Experimentally, ZnSe (F-43m) has an electron mass of 0.13 m_e. Within SCAN, cubic zinc monoselenide is found to have a conduction-band effective mass of 0.12 m_0. Within GGA-PBEsol, W2Ta (space group I4/mmm) is found to have a bulk resistivity × MFP, basal plane of 9.165 10⁻¹⁶ Ω m² and a (ρλ)_c of 10.74 10⁻¹⁶ Ω m².